Simulation summary

PET-MAD-S 1.6 (machine-learned potential) gives SnGe4C [#156] an elastic constant C44 of 34.54 GPa.

DFT-PBEsol predicts that SrZrO3 [#127] has an elastic constant C44 of 90.44 GPa, a Poisson's ratio (Hill) of 0.246, a polycrystalline longitudinal sound velocity of 7.177 km s⁻¹, a transverse wave speed cT in a polycrystalline solid of 4.165 km s⁻¹ and an elastic Debye temperature θD of 573.9 K. In experiments on SrZrO3 (Pnma), the Poisson's ratio is 0.25.

PET-OMat-S (machine-learned potential) gives Ga2AlP2Sb [#156] an elastic constant C44 of 31.87 GPa, a Poisson's ratio (Hill) of 0.258, a HV (empirical estimate) of 5.429 GPa, a polycrystalline longitudinal sound velocity of 5.184 km s⁻¹, a transverse wave speed cT in a polycrystalline solid of 2.962 km s⁻¹ and an elastic Debye temperature θD of 341.4 K.

EAM (force field) gives Ag2Al5 [#166] an elastic constant C44 of 25.96 GPa, a Poisson's ratio (Hill) of 0.355, a polycrystalline longitudinal sound velocity of 5.001 km s⁻¹, a transverse wave speed cT in a polycrystalline solid of 2.370 km s⁻¹ and an elastic Debye temperature θD of 310.8 K.

MACE-MPA-0 (machine-learned potential) gives HfMoC [#156] an elastic constant C44 of 21.93 GPa, a Poisson's ratio (Hill) of 0.382, a polycrystalline longitudinal sound velocity of 4.966 km s⁻¹, a transverse wave speed cT in a polycrystalline solid of 2.172 km s⁻¹ and an elastic Debye temperature θD of 305.5 K.

SevenNet-0 (machine-learned potential) gives CdAl4 [#166] an elastic constant C44 of 7.23 GPa.

MACE-MPA-0 (machine-learned potential) gives Sr4Pt3AuAs4 [#194] an elastic constant C44 of 28.29 GPa, a highest Γ-point phonon frequency of the simulation cell of 195.7 cm-1 and a mixing energy relative to SrPtAs and SrAuAs in the P63/mmc structure of -0.762 meV atom⁻¹.

MACE-MPA-0 (machine-learned potential) predicts that HfTa2C3 [P-3m1] has an elastic constant C44 of 246.6 GPa, a Poisson's ratio (Hill) of 0.235, a polycrystalline longitudinal sound velocity of 6.886 km s⁻¹, a transverse wave speed cT in a polycrystalline solid of 4.054 km s⁻¹ and an elastic Debye temperature θD of 592.1 K.

PET-OMat-S+D3(BJ) (machine-learned potential) predicts that InGa2AlS6 [#146] has an elastic constant C44 of 20.83 GPa, a highest Γ-point phonon frequency of the simulation cell of 375.6 cm-1, a mixing energy relative to Ga3AlS6 and In3AlS6 in the R3 structure of 6.917 meV atom⁻¹, a Poisson's ratio (Hill) of 0.348, a polycrystalline longitudinal sound velocity of 5.510 km s⁻¹ and a transverse wave speed cT in a polycrystalline solid of 2.663 km s⁻¹.

PET-MAD-S 1.6 (machine-learned potential) gives PdAu2Cu3Sn6 [#146] an elastic constant C44 of 34.01 GPa, a highest Γ-point phonon frequency of the simulation cell of 215.2 cm-1, a mixing energy relative to AuCuSn2 and PdCuSn2 in the R3 structure of -5.838 meV atom⁻¹, a Poisson's ratio (Hill) of 0.365, a polycrystalline longitudinal sound velocity of 3.527 km s⁻¹ and a transverse wave speed cT in a polycrystalline solid of 1.628 km s⁻¹.

SevenNet-0 (machine-learned potential) predicts that WSiC2 [P3m1] has an elastic constant C44 of 37.17 GPa.

PET-MAD-S 1.6+D3(BJ) (machine-learned potential) predicts that BiSbSTe2 [#160] has an elastic constant C44 of 19.76 GPa.

DFT-r2SCAN gives defect chalcopyrite CdIn2Se4 an elastic constant C44 of 23.01 GPa.

MACE-MPA-0 (machine-learned potential) gives SrHfZn2 [#123] an elastic constant C44 of 33.62 GPa, a Poisson's ratio (Hill) of 0.235, a polycrystalline longitudinal sound velocity of 3.571 km s⁻¹, a transverse wave speed cT in a polycrystalline solid of 2.102 km s⁻¹ and an elastic Debye temperature θD of 244.5 K.

PET-OMAD-S (machine-learned potential) gives PbSnSSe [#160] an elastic constant C44 of 44.65 GPa, a Poisson's ratio (Hill) of 0.298, a polycrystalline longitudinal sound velocity of 3.497 km s⁻¹, a transverse wave speed cT in a polycrystalline solid of 1.877 km s⁻¹ and an elastic Debye temperature θD of 210.7 K.

DFT-PBE gives chalcopyrite CuInSe2 [#122] an elastic constant C44 of 30.53 GPa, a Poisson's ratio (Hill) of 0.321, a polycrystalline longitudinal sound velocity of 3.871 km s⁻¹, a transverse wave speed cT in a polycrystalline solid of 1.986 km s⁻¹ and an elastic Debye temperature θD of 225.3 K. As measured, it has a Poisson's ratio of 0.35 (polycrystal, 295 K, from pulse-echo speeds of sound), a longitudinal speed of sound of 3.77 km/s (diamond-like, literature experiment), a transverse speed of sound of 2.1 km/s (diamond-like, literature experiment) and a Debye temperature of 222 K (calorimetric, low-temperature heat capacity).

MACE-MPA-0 (machine-learned potential) predicts that RuCo2Ni2 [R-3m] has an elastic constant C44 of 101.4 GPa and a Poisson's ratio (Hill) of 0.283.

DFT-PBEsol predicts that Pb3S2Se [#164] has an elastic constant C44 of 50.29 GPa, a Poisson's ratio (Hill) of 0.266, a polycrystalline longitudinal sound velocity of 3.550 km s⁻¹, a transverse wave speed cT in a polycrystalline solid of 2.003 km s⁻¹ and an elastic Debye temperature θD of 222.7 K.

PET-MAD-S 1.6 (machine-learned potential) predicts that Si4C3Sn [#156] has an elastic constant C44 of 88.70 GPa and a highest Γ-point phonon frequency of the simulation cell of 821.9 cm-1.

MACE-MPA-0 (machine-learned potential) gives NaLiTaNbO6 [R3] an elastic constant C44 of 47.61 GPa, a highest Γ-point phonon frequency of the simulation cell of 896.1 cm-1, a mixing energy relative to NaLiTa2O6 and NaLiNb2O6 in the R3 structure of -0.747 meV atom⁻¹, a Poisson's ratio (Hill) of 0.259, a polycrystalline longitudinal sound velocity of 5.561 km s⁻¹ and a transverse wave speed cT in a polycrystalline solid of 3.173 km s⁻¹.

PET-OMat-S (machine-learned potential) predicts that IrCoNiAl3 [#99] has an elastic constant C44 of 121.7 GPa and a Poisson's ratio (Hill) of 0.281.

EAM (force field) gives CoNiCu2 [#119] an elastic constant C44 of 102.9 GPa, a Poisson's ratio (Hill) of 0.298, a polycrystalline longitudinal sound velocity of 5.145 km s⁻¹, a transverse wave speed cT in a polycrystalline solid of 2.760 km s⁻¹ and an elastic Debye temperature θD of 408.0 K.

PET-MAD-S 1.6 (machine-learned potential) gives SnCuPF [#123] an elastic constant C44 of 18.69 GPa and a Poisson's ratio (Hill) of 0.292.

PET-MAD-S 1.6 (machine-learned potential) predicts that TiSiC2 [R3m] has an elastic constant C44 of 65.44 GPa, a Poisson's ratio (Hill) of 0.271, a polycrystalline longitudinal sound velocity of 9.370 km s⁻¹, a transverse wave speed cT in a polycrystalline solid of 5.254 km s⁻¹ and an elastic Debye temperature θD of 767.5 K.

DFT (LDA) gives chalcopyrite AgGaTe2 an elastic constant C44 of 25.88 GPa, a Poisson's ratio (Hill) of 0.353, a polycrystalline longitudinal sound velocity of 3.671 km s⁻¹, a transverse wave speed cT in a polycrystalline solid of 1.750 km s⁻¹ and an elastic Debye temperature θD of 190.3 K. Experimentally, it has a longitudinal speed of sound of 2.99 km/s and a Debye temperature of 212 K (chalcopyrite).

SevenNet-l3i5 (machine-learned potential) predicts that CoAgAs2 [#164] has an elastic constant C44 of 16.62 GPa, a Poisson's ratio (Hill) of 0.423, a polycrystalline longitudinal sound velocity of 3.977 km s⁻¹, a transverse wave speed cT in a polycrystalline solid of 1.455 km s⁻¹ and an elastic Debye temperature θD of 190.1 K.

PET-OMat-S (machine-learned potential) gives CdSiAs2 [#160] an elastic constant C44 of 22.31 GPa, a Poisson's ratio (Hill) of 0.370, a polycrystalline longitudinal sound velocity of 3.860 km s⁻¹, a transverse wave speed cT in a polycrystalline solid of 1.753 km s⁻¹ and an elastic Debye temperature θD of 199.3 K.

PET-OMat-S (machine-learned potential) predicts that NiAl7 [P-6m2] has an elastic constant C44 of 1.74 GPa and a Poisson's ratio (Hill) of 0.440.

PET-OMat-S (machine-learned potential) predicts that Al2NP [#160] has an elastic constant C44 of 55.27 GPa.

PET-OMAD-S (machine-learned potential) predicts that Au2CuSn3 [#167] has an elastic constant C44 of 28.21 GPa.

DFT-r2SCAN gives bcc Fe [#229] an elastic constant C44 of 95.85 GPa, a largest local magnetic moment (spin contribution) of 2.707 μB, a Poisson's ratio (Hill) of 0.340, a polycrystalline longitudinal sound velocity of 5.746 km s⁻¹, a transverse wave speed cT in a polycrystalline solid of 2.828 km s⁻¹ and an elastic Debye temperature θD of 416.1 K. In experiments on it, the C44 is 116 GPa (α (ferrite), single crystal), the ordered moment is 2.2 μB (for Fe, by neutron scattering), the Poisson's ratio is 0.293 (293 K), the longitudinal speed of sound is 5.85 km/s (plate (bulk) velocity), the transverse speed of sound is 3.325 km/s (298 K) and the Debye temperature is 470 K (α (bcc), ferromagnetic).

MACE-MPA-0 (machine-learned potential) predicts that Ga3PAsSb [#156] has an elastic constant C44 of 27.96 GPa, a Poisson's ratio (Hill) of 0.280, a HV (empirical estimate) of 4.569 GPa, a polycrystalline longitudinal sound velocity of 4.492 km s⁻¹, a transverse wave speed cT in a polycrystalline solid of 2.482 km s⁻¹ and an elastic Debye temperature θD of 283.0 K.